Neutral Cu_As in orthorhombic Cu3AsSe4 (Pmn2_1) (32-site supercell, all Δμ = 0 relative to the elemental phases) was studied in SevenNet-l3i5 (machine-learned potential), where its E_f equals 0.21 eV.
The (11-20) face of hexagonal Au2Nb (P6/mmm) (slab thickness = 4.6 Å) was studied in r2SCAN+SOC, where its DOS near EF (about ±0.2 eV) equals 1.248 states/eV per atom.
The (101) surface of Rh5Cu (P4/mmm) (10.4 Å film) was studied in DFT-r2SCAN, where its γ_surf equals 2.42 J/m².
The (1 1 1) face of cubic ReRb2Br6 (Fm-3m) (slab thickness = 12.1 Å) was studied in DFT-PBEsol (remark: not the ground state), where its E_vac − E_CBM equals 4.37 eV.
Within DFT-r2SCAN, the (1 1 0) face of tetragonal Ag4Au (I4/m) (slab thickness = 9.1 Å) is found to have a γ_surf of 1.09 J/m².
Neutral V_Si in tetragonal NiMgSi (I4/mmm) (30 atoms per supercell) was studied in DFT-r2SCAN, where its DOS near EF (about ±0.4 eV) equals 0.482 states/eV per atom.
Within DFT-r2SCAN, S_O in rhombohedral K2H6PbO6 (R-3) (1 out of 24) is found to have a substitution energy of 2.30 eV.
monoclinic Si2S3O (C2) was studied in DFT-HSE06, where its bulk modulus B0 equals 31 GPa.
argyrodite Li6PO5Cl was studied in DFT-PBEsol, where its calculated maximum bandgap in the neighbourhood of the Fermi energy equals 5.476 eV and its calculated HOMO-LUMO gap equals 5.476 eV.
Within DFT-PBEsol, rhombohedral Ge2SeTe (R3m) is found to have a calculated energy band gap of 0.39 eV.
Within sX-LDA, neutral V_O in rhombohedral CuBa2O2F (R-3m) (42 atoms per supercell) is found to have a calculated HOMO-LUMO gap of 1.503 eV.
Neutral Vac_O in trigonal VTa2O6 (P-31m) (27 atoms per supercell) was studied in M05, where its calculated maximum bandgap in the neighbourhood of the Fermi energy equals 2.319 eV, its calculated HOMO-LUMO gap equals 2.319 eV, its total magnetization of the cell equals 9 Bohr magnetons and its largest local spin magnetic moment μ_spin equals 2.586 Bohr magnetons.
A 2D form of hexagonal aluminum monoselenide (AlSe) (P6_3mc) (2 layers thick) was studied in r2SCAN+D3(BJ), where its E_vac − E_CBM equals 3.83 eV.
A neutral Ga-on-In antisite in InGaAs2 (P-4m2) (32-atom cell, from the pure elements) was studied in PET-OMat-S (machine-learned potential), where its E_f equals -0.19 eV.
P_Se (site 3 of 3) in trigonal Mo3TiS5Se3 (P3m1) (1 out of 9) was studied in rev-vdW-DF2, where its DOS near EF (about ±0.4 eV) equals 0.296 states/eV per atom.
monoclinic PtSnSe4 (C2/m) was studied in MS2, where its reciprocal of the direction-averaged inverse hole effective mass equals 0.445 m_0.
Within PET-OMat-S+D3(BJ) (machine-learned potential), monoclinic AlSc4YN6 (C2/m) (remark: without LO-TO splitting) is found to have a highest Γ-point phonon frequency of 653 1/cm.
A neutral Si-on-W antisite (15-fold site) in W9NiSi6 (C2) (32-atom cell) was studied in DFT-r2SCAN, where its average displacement of first-nearest-neighbor atoms away from the defect site equals -0.004 Å and its largest displacement magnitude among host-lattice atoms equals 0.194 Å.
Within AK13, wolframite-type gallium tantalate (P2/c) is found to have a calculated maximum bandgap in the neighbourhood of the Fermi energy of 4.178 eV and a calculated HOMO-LUMO gap of 4.178 eV. Experimentally, it has a band gap of 4.61 eV (powder, diffuse reflectance).
Within r2SCAN+D3(BJ)-ATM, neutral V_C (next to 6 Hf) in trigonal TaHf5C2 (P3m1) (32 atoms per supercell) is found to have a DOS near EF (about ±0.4 eV) of 0.741 states/eV per atom.
Zirconium-site vanadium in tetragonal dizirconium silicide (Zr2Si) (I4/mcm) (1 out of 16) was studied in MGGAC, where its DOS near EF (about ±0.4 eV) equals 0.478 states/eV per atom.
The (0 1 0) face of orthorhombic lead dioxide (PbO2) (Pnnm) (slab thickness = 12.5 Å) was studied in DFT-PBEsol, where its average distance from each atom to its closest neighbor equals 2.152 Å, its height difference between the highest and lowest nuclei in the film equals 12.18 Å and its minimum interatomic distance equals 2.126 Å.
Within DFT-PBEsol, the (100) surface of VPtGa (I4mm) (9.7 Å film) is found to have a DOS near EF (about ±0.2 eV) of 0.596 states/eV per atom.
Within rev-vdW-DF2, AuAlS2 (Ibam) is found to have a reciprocal of the direction-averaged inverse hole effective mass of 0.288 m_0, a polycrystalline shear modulus in the Voigt-Reuss-Hill approximation of 17.04 GPa, a Young's modulus (Voigt–Reuss–Hill average) of 42.86 GPa and an isotropic Poisson ratio (VRH) of 0.258.